Calculated properties

With r2SCAN+D3(BJ)-ATM, we obtain for CsMgF3 (Pm-3m) a lowest zone-centre optic mode frequency (negative when imaginary) of 161.5 cm⁻¹, a ⟨ε∞⟩ of 2.380, a mean long-wavelength refractive index of 1.543 and a birefringence Δn (ne − no) of 0.000. With DFT (PBEsol), we obtain for EuSiSb2 (No. 156) an a-axis lattice constant of 3.940 Å, a lattice parameter c of 9.209 Å, a theoretical density of 5.680 g/cm³ and a mean distance to the closest neighbouring atom of 2.703 Å. With SCAN, we obtain for vanadium-gallium (No. 65) (remark: doubtful: it includes the strain energy of another functional's geometry) a total energy with respect to the P63/mmc structure of 48.01 meV per atom. With DFT (PBEsol), we obtain for GeSiN2O (No. 8) (-1.5% equibiaxial strain in (001)) a volume per atom of 12.4 Å³ per atom. Calculations on W5GeSi2 (No. 46) (+2.4% equibiaxial strain in (100)) with vdW-DF2 (remark: doubtful: the average over energy may be far from the value at the Fermi level itself, and can even change the other way) yield an electronic DOS in a window of about ±0.4 eV centered on the Fermi energy of 0.563 states/eV per atom. With DFT (PBE), we obtain for Cs2MoNaF6 (No. 225) (+2.4% equibiaxial strain in (111)) a maximum local spin moment of 1.714 μ_B, an E_strained − E_unstrained of 4.015 meV per atom and a mean biaxial stress (tension positive) of 1.405 GPa. Calculations on MgCuPBr (No. 123) with DFT-LDA yield a lowest zone-centre optic mode frequency (negative when imaginary) of 29.10 cm⁻¹. Calculations on Cs6OBr4 (No. 167) (-1.6% equibiaxial strain in (0001)) with DFT (PBEsol) yield a calculated VBM–CBM gap of 1.93 eV. With r2SCAN+D3(BJ), we obtain for SnBr4 (P21/c) (at 2 GPa) a hole conductivity effective mass (directional harmonic mean) of 0.926 m0. In experiments on ScN (Fm-3m), a = 4.5 Å (diffraction) and the density is 4.21 g/cm³ (B1). Calculations on rock salt scandium mononitride with DFT (PBE) yield an a-axis lattice constant of 4.506 Å, a theoretical density of 4.280 g/cm³, a mean distance to the closest neighbouring atom of 2.253 Å, a smallest first-neighbour distance of scandium of 2.253 Å and a longest Sc–X distance (X = first-shell neighbor) of 2.253 Å. Measurements on MgCu2SnS4 (I-4) find a band gap of 1.55 eV (film, optical absorption). Calculations on MgCu2SnS4 (I-4) with HSEsol yield a calculated Eg (direct) of 1.433 eV. With DFT-LDA, we obtain for InGaN2 (P-4m2) (+4.5% uniaxial strain along [001]) a lowest zone-centre optic mode frequency (negative when imaginary) of 143.4 cm⁻¹. Calculations on BaSrHf2O6 (No. 225) (+0.5% equibiaxial strain in (111)) with PET-MAD-S 1.6 (machine-learned potential) yield an E_strained − E_unstrained of 0.701 meV per atom and a mean biaxial stress (tension positive) of 1.559 GPa. Calculations on Rb2PdC2 (No. 164) with DFT (PBEsol) yield a conduction-band effective mass of 0.42 m0. With PBE+D3, we obtain for CdAl2SnO6 (No. 164) (remark: doubtful: it includes the strain energy of another functional's geometry) an enthalpy of formation of -2.04 eV per atom. With EAM (force field), we obtain for PdNi3 (Pmmm) (remark: without LO-TO splitting) a highest optical phonon frequency at Γ of 283 cm⁻¹. Calculations on CaRh2O4 (No. 227) with DFT (PBE) yield a calculated Eg (direct) of 1.371 eV. When unstrained Ba2CoWO6 (Fm-3m) is measured, the saturation moment per atom is 0.21 μB (in a saturating field, 1.6 K, pulsed-field magnetization). With DFT (PBEsol), we obtain for Ba2CoWO6 (Fm-3m) (+1.5% biaxial strain in the (001) plane) a magnetic moment per atom of 0.30 Bohr magnetons per atom. With DFT (PBE), we obtain for WVSi2 (No. 25) (+3.6% equibiaxial strain in (010)) a volume per atom of 14.6 Å³ per atom. With DFT (r2SCAN), we obtain for In2GaAl2P5 (No. 160) (uniaxial strain ε = +1.2% along [1-100]) a static dielectric constant κ of 11.2. With DFT (r2SCAN), we obtain for magnesium thioaluminate (No. 227) (remark: without LO-TO splitting) a highest optical phonon frequency at Γ of 423 cm⁻¹. With MACE-MPA-0 (machine-learned potential), we obtain for HfNiSi4 (No. 166) a G_VRH of 58.31 GPa, a Young's modulus (Voigt–Reuss–Hill average) of 148.7 GPa, an elastic stiffness c11 of 158.7 GPa, an elastic stiffness c12 of 68.70 GPa, an elastic stiffness c13 of 75.06 GPa and an elastic stiffness c33 of 264.4 GPa. Calculations on TiMo3Fe8 (P3m1) with EAM (force field) yield a bulk modulus B of 204 GPa. With RPBE+D3, we obtain for Ga2AlInN2As2 (No. 156) an electronic DOS in a window of about ±0.2 eV centered on the Fermi energy of 0.182 states/eV per atom. With DFT (PBEsol), we obtain for KLaZrNbO6 (No. 216) (P = 2.5 GPa) an electronic DOS in a window of about ±0.2 eV centered on the Fermi energy of 0.238 states/eV per atom. With DFT-LDA, we obtain for InGa3Se4 (No. 156) a conduction-band effective mass of 0.07 m0. Calculations on Li2H2SeO5 (No. 4) (ε = -2.4% along [001], all other strain components zero) with DFT (PBEsol) yield an E_strained − E_unstrained of 1.462 meV per atom and a uniaxial stress (tension positive) of -1.158 GPa. With DFT-LDA, we obtain for In2PAs (No. 156) (ε = -1.5% along [0001], all other strain components zero) a lowest zone-centre optic mode frequency (negative when imaginary) of 41.40 cm⁻¹. Calculations on CrW3C2N2 (No. 42) (-2.4% equibiaxial strain in (001)) with DFT (PBEsol) yield an electronic DOS in a window of about ±0.2 eV centered on the Fermi energy of 0.361 states/eV per atom and a mean biaxial stress (tension positive) of -24.14 GPa. With PET-OMAD-S (machine-learned potential), we obtain for W3Mo4 (No. 160) (uniaxial strain ε = +1.5% along [0001]) an E_strained − E_unstrained of 2.710 meV per atom and a uniaxial stress (tension positive) of 3.607 GPa. Calculations on Ru3Co (No. 25) (cell parameters taken from Ru3Rh) with BLYP yield an electronic DOS in a window of about ±0.2 eV centered on the Fermi energy of 1.247 states/eV per atom, a mean Fermi velocity ⟨vF⟩ of 3.328 10⁵ m/s, a spin polarization around the Fermi energy of -0.54 % and a maximum local spin moment of 1.024 μ_B. In experiments on unstrained MoO3 (P21/c), the volume is 13.18 Å³/atom (diffraction). With DFT (PBEsol), we obtain for beta′-molybdic oxide (+1% equibiaxial strain in (001)) a volume per atom of 13.9 Å³ per atom.